L21 SmAu2In: theory against experiment

### Volume
| source | value | notes |
|---|---|---|
| PBE | 22.24 Å³/atom | calculated |
| r2SCAN | 21.68 Å³/atom | calculated |
| expt. | 21.19 Å³/atom | diffraction |